* Al1 In2 P3(010) surface (Cc, #9), 7.0 Å thick film: DFT-PBEsol surface formation energy 0.7 J m-2
* Mg1 O2 Zn1(11-20) surface (R-3m, #166), 8.9 Å thick film: PBEsol+D3(BJ) calculated electronic band gap 1.2 eV [measured: Mg1 O2 Zn1 (alloy, P63mc): band gap 4.5 eV (film)]
* In2 P1 Sb1(11-20) surface (R-3m, #166), 6.0 Å thick film: DFT-PBEsol work function 4.2 eV
* Al1 Ga3 In1 P5(11-20) surface (R3m, #160), 3.9 Å thick film: DFT-r2SCAN surface formation energy 0.7 J m-2